First-principles data

compound  space group  method  average volume per atom [Å³ per atom]  experiment
Sc$_{4}$Zr$_{2}$C$_{3}$S$_{3}$  C2/c  r2SCAN  15  -
Hf$_{2}$Pd$_{3}$Zn$_{2}$  C2/m  r2SCAN  17  -
ScNiAl$_{4}$  Cmcm  r2SCAN  16  -
LaAgZn  Imm2  r2SCAN  23  -
RbCuCl$_{3}$  C2/c  r2SCAN  26  RbCuCl3 (Pbcn): volume 25.63 Å³/atom (diffraction)
TlBaCu2Cl6  C2/c  r²SCAN+U+rVV10  28  -
CaCdAsH  R-3m  r2SCAN  20  -
Cs2ThF6  Immm  r2SCAN  22  -
SrCu$_{2}$(TeO$_{3}$)$_{2}$Cl$_{2}$  P2$_{1}$  r²SCAN+U  17  -
MoMnSi  P-62m  r2SCAN  14  -
Sr$_{3}$CaSn$_{4}$O$_{12}$  Pm  r2SCAN  13  -
CaY$_{3}$Co  Pm-3m  r2SCAN  31  -